At the GGA-PBE level, a neutral Si antisite on the Sn site (Si_Sn) in SnSiC2 in No. 186 (32-atom cell) shows a theoretical maximum bandgap in the neighbourhood of the Fermi energy of 1.145 eV and a theoretical HOMO-LUMO gap of 1.145 eV.
According to GGA-PBE, the (010) surface of InGaAlAs3 in Imm2 (6.2 Å film) has a surface formation energy of 0.60 J m-2.
According to GGA-PBEsol, the (110) surface of TaNi2 in I4/mmm (4.5 Å film) (remark: doubtful: it includes the strain energy of another functional's geometry) has a surface formation energy of 2.61 J m-2.
At the GGA-PBE level, Mg5ZnO6 in No. 12 shows an atomic volume of 9.7 Å³ per atom.
At the GGA-PBEsol level, Mg3ZnSe4 in No. 65 (remark: doubtful) shows an ε(0) of 30.3.
According to LDA, Br substituting for S in pyrite-type CdS2 in Pa-3 (1 in 16) (remark: doubtful: it includes the strain energy of another functional's geometry) has a ΔE_sub of 0.35 eV.
According to WC, MgZnO2 in No. 166 (under -1.6% of biaxial strain in the (0001) plane ({111} on the underlying cubic axes)) has a theoretical maximum bandgap in the neighbourhood of the Fermi energy of 2.446 eV and a theoretical HOMO-LUMO gap of 2.446 eV. When MgZnO2 (alloy, P63mc) is measured, the band gap is 4.5 eV (film).
At the PBE+D3(BJ) level, the (110) surface of zinc-blende GaP in F-43m (7.7 Å film) shows a theoretical band gap of 1.28 eV. Experimentally, bulk GaP (zinc-blende, F-43m) has a band gap of 2.3 eV (indirect).
At the GGA-PBE level, InGaAsN in No. 25 shows a N(E) within ~0.4 eV of EF of 0.246 states/eV per atom and an E_mix (ref. InGaN2 and InGaAs2, both P-4m2) of 236.8 meV per atom.
According to GGA-PBE, an Ag atom occupying a Cu lattice site (Ag_Cu) in CuCo2S4 in No. 141 (1 in 4) (remark: doubtful: it includes the strain energy of another functional's geometry) has a ΔE_sub of 0.75 eV.
At the PBE+D3 level, the MgAu2Al (10-10) surface in No. 194 (11.5 Å film) (remark: doubtful: it includes the strain energy of another functional's geometry) shows a surface formation energy of 1.77 J m-2.
According to GGA-PBE, the Fe3PtPd2 (110) surface in No. 123 (3.8 Å film) has an E_vac − EF of 4.73 eV.